Simulation summary

manganese(II) sulfide (MnS) [R-3m, No. 166], -2.25% biaxial strain in the (0001) plane by PBE => highest zone-centre vibration of the computed cell 289.9 cm⁻¹, largest spin moment on one atom 4.105 μB, energy relative to the unstrained cell 7.883 meV/atom, mean in-plane stress, positive in tension -3.236 GPa [observed: unstrained MnS (α, Fm-3m): ordered moment 5 μB (for Mn, low temperature, neutron diffraction)]
Ti2AgAl5 [P2, No. 3] by PBEsol => density of states within about 0.2 eV of the Fermi level 0.647 states/eV per atom
InBeN [P21/c, No. 14] by r2SCAN+D4 => energy of formation -0.50 eV per atom
K2PdC2 [P-3m1], +2.4% uniaxial strain along [0001], other dimensions held by vdW-DF-cx => lowest optical phonon at the zone centre (negative if imaginary) 54.04 cm⁻¹
rutile HfO2 [P42/mnm] by PBEsol => volume 12.4 Å³ per atom [observed: HfO2 (P21/c): volume 11.53 Å³/atom (diffraction)]
half-Heusler titanium cobalt antimonide [F-43m, No. 216], at 2 GPa by PBEsol (remark: doubtful) => hole mass (harmonic mean over directions) 0.759 m_e [observed: TiCoSb (half-Heusler C1b, F-43m) at ambient pressure: hole mass 1.9 m_e (single crystal, heavy holes, ARPES)]
lead metaantimonate (PbSb2O6) [P-31m, No. 162] by PET-MAD-S 1.6 (machine-learned potential) => volume 14.8 Å³ per atom [observed: volume 14.49 Å³/atom (diffraction)]
Ba2MnFeO6 [P4/mmm, No. 123] by revPBE => density of states within about 0.2 eV of the Fermi level 0.285 states/eV per atom, spin polarisation near the Fermi level 64.72 %, largest spin moment on one atom 2.995 μB